Computed values

* GeS$_2$ (germanium disulfide) (space group P4$_2$/nmc): rev-vdW-DF2 heat of formation -0.32 eV/atom [experimental value: GeS2 (P21/c): formation enthalpy = -125 kJ/mol (at 298 K, by fluorine bomb calorimetry)]